monoclinic Zn₄CdMg₃O₈ (space group Pm, No. 6), +1% uniaxial strain along [001] / PBEsol / mean electron mass 0.20 electron masses
MnFeNi6 (space group P4/mmm), +1% biaxial strain in the (001) plane, other dimensions held / PBE / density of states within about 0.2 eV of the Fermi level 0.714 states/eV per atom / spin polarisation near the Fermi level -37.63 % / largest spin moment on one atom 3.238 μB / energy relative to the unstrained cell 2.883 meV/atom / mean in-plane stress, positive in tension 3.872 GPa
tetragonal NiPtIrFe₃ (space group P4mm, No. 99), on the lattice of Fe3CoPtNi / PBEsol / mean distance to the nearest neighbour 2.436 Å / mean distance from the Ir site to its 14 nearest neighbours 2.684 Å
beta-Si₃N₄ / PBEsol+D3(BJ) / mean electron mass 0.49 electron masses [experimental value: Si3N4 (amorphous): electron mass 0.5 m_e (film, approximate value)]
PbTiO3 (space group Pm-3m), on the lattice of PbZrO3 / LDA (remark: doubtful) / mean electron mass 0.74 electron masses
tetragonal Rb₅PI₂ (space group P4/mmm, No. 123) / PBEsol (remark: without LO-TO splitting) / top optical phonon 126 cm⁻¹
trigonal SnZrS₃Se (space group P3m1, No. 156), -3.6% biaxial strain in the (0001) plane / HSE06 (remark: doubtful: the step to a band edge, which was taken from another method's bands, may not hold here) / calculated band gap 0.58 eV
β-Pt₂Si, -1.5% uniaxial strain along [1-100] / PBEsol / density of states within about 0.2 eV of the Fermi level 0.198 states/eV per atom / energy relative to the unstrained cell 0.722 meV/atom / uniaxial stress, positive in tension -0.908 GPa
trigonal Al₃LuLa₂O₉ (space group P3̄m1, No. 164) / r2SCAN+rVV10 (remark: doubtful: it includes the strain energy of another functional's geometry) / energy of formation -3.68 eV per atom
BaSrHf2O6 (space group Fm-3m) / PBE (remark: doubtful) / hole mass (harmonic mean over directions) 1.261 m_e
orthorhombic MgNaPO₃ (space group Cmcm, No. 63) / PBEsol / energy of formation -1.66 eV per atom
ordered MoS₀.₅Se₁.₅, 2D form / PBEsol (remark: doubtful) / ionization potential 5.63 eV
Al4TeSeS2, sheet / LDA (remark: doubtful) / electron affinity 4.27 eV
cubic WO₃, -0.5% uniaxial strain along [110] / PBE / energy relative to the unstrained cell 0.254 meV/atom / uniaxial stress, positive in tension -1.176 GPa
monoclinic AlGaAg₂O₄ (space group C2/m, No. 12), at 15 GPa / mBJ (remark: doubtful) / hole mass (harmonic mean over directions) 1.296 m_e
orthorhombic TiB (space group Pnma, No. 62), +0.8% biaxial strain in the (001) plane / PET-OMAD-S (machine-learned potential) / energy relative to the unstrained cell 1.910 meV/atom / mean in-plane stress, positive in tension 3.646 GPa
rhombohedral BiSbTe₃ (space group R3m, No. 160), +1.5% uniaxial strain along [11-20] / GLLB-SC / calculated band gap 0.26 eV
hexagonal Al₂ScN₃ (space group P6₃mc, No. 186) / PBEsol / lattice constant a 3.235 Å / lattice constant c 15.42 Å / density 3.349 g/cm³ / mean distance to the nearest neighbour 1.922 Å / shortest distance from Sc to its first shell of neighbours 2.002 Å / longest distance from Sc to its first shell of neighbours 2.143 Å
orthorhombic ordered Si₀.₃₇₅Ge₀.₆₂₅ (space group Pmm2, No. 25), +1.5% biaxial strain in the (100) plane, other dimensions held / GFN1-xTB (tight binding) (remark: without LO-TO splitting) / top optical phonon 371 cm⁻¹
wurtzite ZnSe (space group P63mc), at 2 GPa / LDA / volume 21.6 Å³ per atom [experimental value: ZnSe (P63mc) at ambient pressure: volume 22.39 Å³/atom (diffraction)]
InAlCO (space group P3m1), +2.4% biaxial strain in the (0001) plane / PBEsol / lattice constant a 3.501 Å / lattice constant c 5.283 Å / density 5.028 g/cm³ / mean distance to the nearest neighbour 2.001 Å / shortest distance from Al to its first shell of neighbours 1.904 Å / longest distance from Al to its first shell of neighbours 2.056 Å
monoclinic VTaO₅ (space group P2/m, No. 10), +3% biaxial strain in the (001) plane, other dimensions held / HSEsol / calculated band gap 1.83 eV
wurtzite GaSb (space group P6₃mc, No. 186), at 1 GPa / PBEsol / change in volume -1.897 %
monoclinic Ga₂ZnTe₄ (space group C2, No. 5) / r2SCAN+D3(BJ) / calculated band gap 1.40 eV [experimental value: Ga2ZnTe4 (phase not stated): band gap 1.35 eV (298 K, defect chalcopyrite structure uncertain)]